{"compound": "CdZn3O4", "space_group": "P3m1, no. 156", "system": "Ga_Zn center (site 3 of 3), doped with 16.7% gallium and biaxially strained by +0.75% in the (0001) plane", "method": "PBEsol", "remark": "doubtful", "total spin moment per cell [μ_B]": 0.156, "maximum site-projected spin moment [μ_B]": 0.034}
{"compound": "CsSc3Au2Te6", "space_group": "C2/m, no. 12", "method": "PET-OMat-S (machine-learned potential)", "bulk modulus [GPa]": 31}
{"compound": "Hf3TiN4", "space_group": "Pm-3m", "system": "C substituting for N (next to 4 Hf and 2 Ti), 1 in 16", "method": "PBE", "average DOS within approximately ±0.4 eV of the Fermi level [states/eV per atom]": 0.362}
{"compound": "hcp Al (0001)", "space_group": "P63/mmc, no. 194", "system": "slab thickness = 4.7 Å", "lab value": "Al (phase not stated): work function = 4.25 eV (in vacuum)", "method": "MS2", "vacuum work function [eV]": 4.15}
{"compound": "romarchite (SnO)", "lab value": "formation enthalpy = -68.4 kcal/mol (single crystal, 298 K)", "method": "MACE-MPA-0 (machine-learned potential)", "remark": "doubtful: it includes the strain energy of another functional's geometry", "formation energy [eV/atom]": -1.40}
{"compound": "Ga5P4As", "space_group": "I-4", "method": "PBE", "unit cell dimension a [Å]": 8.778, "c-axis lattice parameter [Å]": 5.553}
{"compound": "orthorhombic Ti3Sn (0 0 1)", "system": "slab thickness = 4.7 Å", "method": "r2SCAN+rVV10", "remark": "doubtful: it includes the strain energy of another functional's geometry", "surface energy per unit area [J m⁻²]": 1.86}
{"compound": "CaF2-type CoSi2", "system": "Ni_Co center, sublattice concentration 1/8", "method": "r2SCAN", "remark": "doubtful: it includes the strain energy of another functional's geometry", "substitutional energy [eV]": -0.15}
{"compound": "w-AlN", "system": "neutral V_N center, N-rich environment, 36 atoms per supercell", "method": "PBE", "E_form [eV]": 5.93}
{"compound": "chalcopyrite AgAlS2 (1 1 0)", "space_group": "I-42d, no. 122", "system": "slab thickness = 6.0 Å", "lab value": "bulk AgAlS2 (I-42d): band gap = 3.13 eV (single crystal, room-temperature gap)", "method": "HSE06", "computed electronic band gap [eV]": 2.76}
{"compound": "half-Heusler TaFeSb", "system": "neutral Fe_Sb center, 24 atoms per supercell", "method": "LAK", "remark": "doubtful: the moment doesn't fit the electron count, so bands are partly filled on this k-mesh", "total spin moment per cell [μ_B]": 3.337, "maximum site-projected spin moment [μ_B]": 3.163}
{"compound": "InAlGaAs3 (1 1 0)", "space_group": "C2221, no. 20", "system": "slab thickness = 5.5 Å", "method": "r2SCAN", "CBM depth below vacuum [eV]": 4.12}
{"compound": "Y2TaNbO8", "space_group": "C2, no. 5", "system": "neutral Nb_i center, 24-atom supercell, referenced to the pure elements", "method": "LDA", "remark": "doubtful: it includes the strain energy of another functional's geometry", "E_form [eV]": 2.20}
{"compound": "Nb2V2CN3", "space_group": "Imm2", "system": "(100) surface, 7.2 Å film", "method": "r2SCAN", "average DOS within approximately ±0.2 eV of the Fermi level [states/eV per atom]": 0.619}
{"compound": "MgCd2ZnS4", "space_group": "Cm, no. 8", "method": "PBEsol", "formation energy [eV/atom]": -0.85}
{"compound": "Y2O3 (0001)", "space_group": "R-3c, no. 167", "system": "slab thickness = 14.9 Å", "lab value": "Y2O3 (cubic, Ia-3): mean surface energy = 1.66 J/m² (surface enthalpy)", "method": "PET-OMat-S (machine-learned potential)", "surface energy per unit area [J m⁻²]": 1.29}